Calculated properties

PBEsol predicts that a gallium substitutional on copper (Ga<sub>Cu</sub>) in Pt<sub>7</sub>Cu [Fm-3m, #225] (1 in 4) (remark: doubtful) has a substitution energy of -1.3 eV. In the lab, Cu3Mo2O9 (monoclinic P2_1/m, P21/m) shows an ordered moment of 0.57 μB (for Cu, 1.6 K, neutron powder diffraction). HSE06 predicts that Cu<sub>3</sub>Mo<sub>2</sub>O<sub>9</sub> [P-1, #2] has a theoretical largest spacing between adjacent energy levels near the Fermi level of 3.134 eV, a theoretical E<sub>gap</sub> (HOMO-LUMO) of 3.134 eV and a maximum local spin moment of 0.738 Bohr magnetons. r2SCAN0 gives neutral interstitial lithium (Li<sub>i</sub>) in Rb<sub>2</sub>RhF<sub>6</sub> [P-3m1, #164] (27-atom cell) a theoretical largest spacing between adjacent energy levels near the Fermi level of 2.123 eV, a theoretical E<sub>gap</sub> (HOMO-LUMO) of 0.727 eV, a net spin magnetic moment per cell of 2 Bohr magnetons and a maximum local spin moment of 0.724 Bohr magnetons. HSE06 predicts that a neutral O interstitial in Ca6TiO8 [Fm-3m] (30-atom cell) has a theoretical largest spacing between adjacent energy levels near the Fermi level of 4.859 eV and a theoretical E<sub>gap</sub> (HOMO-LUMO) of 4.859 eV.